{"compound": "CdGe₄Se₅", "space_group": "#139", "method": "HSE06 hybrid DFT", "mean electron effective mass [electron masses]": 0.16}
{"compound": "ordered ScSi₁.₂₅Ge₀.₇₅", "space_group": "#8", "method": "PET-OMat-S (machine-learned potential)", "bulk modulus [GPa]": 87}
{"compound": "Rh₄AgCu", "space_group": "#38", "system": "on the lattice of Co4AgCu", "method": "r2SCAN meta-GGA", "density of states within about 0.2 eV of the Fermi level [states/eV per atom]": 1.360, "shear modulus (Hill average) [GPa]": 111.1, "Young's modulus (Hill average) [GPa]": 307.2, "Poisson's ratio (Hill average)": 0.383, "longitudinal speed of sound in a polycrystal [km/s]": 6.624, "transverse speed of sound in a polycrystal [km/s]": 2.886}
{"compound": "BaSc₂Te₄O₁₂", "space_group": "#2", "method": "HSE06 hybrid DFT", "onset of strong absorption (10 per μm) [eV]": 5.038, "reflectance at 589 nm [%]": 10.30, "refractive index at 589 nm": 1.945, "extinction coefficient at 589 nm": 0.000, "refractive index at 193 nm": 2.423, "extinction coefficient at 193 nm": 0.799}
{"compound": "KUCuTe₃", "space_group": "#63", "method": "MACE-MPA-0 (machine-learned potential)", "lowest optical phonon at the zone centre (negative if imaginary) [cm⁻¹]": 24.93}
{"compound": "orthorhombic perovskite SrZrO₃", "space_group": "#62", "method": "CAM-B3LYP", "computed smallest direct gap [eV]": 8.597}
{"compound": "Fe₃PO₇", "space_group": "#160", "system": "on the lattice of Ni3PO7", "method": "PBEsol+DMFT", "largest lasting moment of a d shell in the paramagnet [μB]": 4.653, "largest instantaneous moment of a d shell [μB]": 4.684}
{"compound": "GeSi₁₀C₅", "space_group": "#156", "system": "at 8 GPa", "method": "DFT (PBEsol)", "density of states within about 0.4 eV of the Fermi level [states/eV per atom]": 0.272}
{"compound": "GaAl6NAs6", "space_group": "Cm", "system": "+2.4% uniaxial strain along [100]", "method": "r2SCAN meta-GGA", "volume [Å³ per atom]": 20.7}
{"compound": "CrPt₂Cd", "space_group": "#123", "system": "+1.2% uniaxial strain along [110]", "method": "DFT (PBEsol)", "net magnetic moment [μB per atom]": 0.00}
{"compound": "Cu₆TiWSe₈", "space_group": "#216", "method": "PBEsol+DMFT", "largest lasting moment of a d shell in the paramagnet [μB]": 0.030, "largest instantaneous moment of a d shell [μB]": 1.489}
{"compound": "Li₂ZnGeO₄", "space_group": "#121", "method": "HSE06 hybrid DFT", "density [g/cm³]": 4.168, "mean distance to the nearest neighbour [Å]": 1.838, "lattice constant a [Å]": 4.417, "lattice constant c [Å]": 8.816, "mean distance from the O site to its 4 nearest neighbours [Å]": 1.915}
{"compound": "tetragonal beta-Bi₂O₃", "system": "-0.5% biaxial strain in the (001) plane", "method": "r2SCAN meta-GGA", "volume [Å³ per atom]": 17.2, "measured": "unstrained Bi2O3 (P-421c): volume 16.91 Å³/atom (diffraction)"}
{"compound": "Lu₃Co₂Zn", "space_group": "#123", "method": "HSE06 hybrid DFT", "net magnetic moment [μB per atom]": 0.20}
{"compound": "WAs", "space_group": "#62", "method": "r2SCAN meta-GGA", "lattice constant a [Å]": 6.108, "lattice constant b [Å]": 3.396, "lattice constant c [Å]": 6.295, "density [g/cm³]": 13.16, "mean distance to the nearest neighbour [Å]": 2.552, "shortest distance from W to its first shell of neighbours [Å]": 2.552}
{"compound": "HfVO₄", "space_group": "#12", "system": "+1.6% biaxial strain in the (001) plane", "method": "PBEsol+DMFT", "computed band gap [eV]": 0.67}
{"compound": "B2 RhFe", "method": "r2SCAN meta-GGA", "remark": "doubtful", "elastic constant C11 [GPa]": 298.7, "Poisson's ratio (Hill average)": 0.324, "longitudinal speed of sound in a polycrystal [km/s]": 5.783}
{"compound": "Ga₄AlBAs₆", "space_group": "#156", "method": "GFN1-xTB (tight binding)", "shear modulus (Hill average) [GPa]": 31.20, "Young's modulus (Hill average) [GPa]": 81.16, "elastic constant C11 [GPa]": 111.0, "elastic constant C12 [GPa]": 50.03, "elastic constant C13 [GPa]": 38.85, "elastic constant C33 [GPa]": 133.3}
{"compound": "FePtNi4", "space_group": "Cmmm", "system": "+1.5% biaxial strain in the (100) plane", "method": "SevenNet-0 (machine-learned potential)", "volume [Å³ per atom]": 11.9}
{"compound": "Co3GeTe4", "space_group": "I-42m", "system": "spins ferromagnetic", "method": "r2SCAN meta-GGA", "lattice constant a [Å]": 5.996, "lattice constant c [Å]": 11.94, "density [g/cm³]": 5.878, "mean distance to the nearest neighbour [Å]": 2.579}
{"compound": "Ag₂Cu₅", "space_group": "#139", "method": "optB88-vdW", "remark": "doubtful: it includes the strain energy of another functional's geometry", "formation energy [eV per atom]": 0.06}
{"compound": "Al₂Ga₂N₂PAs", "space_group": "#38", "system": "Amm2 order with 50% unlike pairs", "method": "TPSS", "density of states within about 0.4 eV of the Fermi level [states/eV per atom]": 0.095}
{"compound": "ordered Cs₀.₅K₀.₅InF₃", "space_group": "#146", "system": "+2.4% biaxial strain in the (10-10) plane", "method": "r2SCAN meta-GGA", "remark": "doubtful", "hole mass (harmonic mean over directions) [m_e]": 1.824}
{"compound": "Pb2Mg2SSe3", "space_group": "P4mm", "system": "at 1.5 GPa", "method": "r2SCAN meta-GGA", "computed smallest direct gap [eV]": 1.353}
{"compound": "B2 IrAl", "space_group": "Pm-3m", "method": "vdW-DF-cx", "remark": "without LO-TO splitting", "highest zone-center phonon frequency [cm⁻¹]": 299}
{"compound": "MgPb₃Sn₂Se₆", "space_group": "#156", "method": "DFT (PBEsol)", "volume [Å³ per atom]": 26.4}
{"compound": "PtTl₂F₆", "space_group": "#164", "system": "+1.5% uniaxial strain along [1-100]", "method": "r2SCANh", "computed smallest direct gap [eV]": 3.614, "median energy of the optical transitions [eV]": 8.202}
{"compound": "Ac₂O₃", "space_group": "#164", "system": "-3% biaxial strain in the (0001) plane", "method": "r2SCAN meta-GGA", "volume [Å³ per atom]": 17.9, "measured": "unstrained Ac2O3 (P-3m1): volume 18.16 Å³/atom (diffraction)"}
{"compound": "NbW₃S₃Se₅", "space_group": "#156", "system": "+2% biaxial strain in the (0001) plane", "method": "r2SCAN+D3(BJ)", "volume [Å³ per atom]": 20.5}
{"compound": "Fe5Ir", "space_group": "Amm2", "system": "+0.75% shear strain between [100] and [001]", "method": "HSEsol", "remark": "doubtful", "largest spin moment on one atom [μB]": 3.031}
{"compound": "Ir₂RhAl₄", "space_group": "#166", "method": "PET-OMat-S (machine-learned potential)", "bulk modulus [GPa]": 170}
{"compound": "CdZn₂O₃", "space_group": "#119", "method": "MACE-MPA-0 (machine-learned potential)", "formation energy [eV per atom]": -1.41}